Q: What does DFT-PBE give for HfZrO4 [Pmmn] (-0.8% uniaxial strain along [001])?
A: The calculated smallest direct gap is 4.188 eV.

Task: estimate the DFT-HSE06 result for Pb3HfTi2O9 [P4mm].
Answer: calculated smallest direct gap 3.916 eV

Q: What does mBJ give for ordered Sn0.75Si0.25O2 [R-3]?
A: The calculated smallest direct gap is 2.750 eV.

Task: estimate the DFT-PBEsol result for SrMnO3 [I4/mcm].
Answer: calculated smallest direct gap 0.434 eV
In the lab, SrMnO3 (4H hexagonal perovskite, P63/mmc) shows a band gap of 2.5 eV (film, UV-Vis transmission).